Computed values

With PBEsol0, we obtain for LiNbO3-type LiTaO3 (+2.4% (0001) biaxial strain, out-of-plane dimension fixed) a calculated energy gap of 5.91 eV. Measurements on unstrained LiTaO3 (near-stoichiometric ferroelectric LiTaO3, R3c) find an optical gap of 4.7 eV (UV-visible-NIR absorption).

Calculations on SnCdO2 (P4mm, no. 99) with PBE+D3 yield a calculated energy gap of 0.91 eV.

Calculations on CuTaO3 (Cmcm, no. 63) with HSE06 hybrid DFT yield a calculated energy gap of 2.61 eV. Experimentally, CuTaO3 (R-3c) has a band gap of 2.23 eV (powder, diffuse reflectance).

Calculations on In6P2AsSb3 (Pmm2) with PBE0 yield a calculated energy gap of 1.12 eV.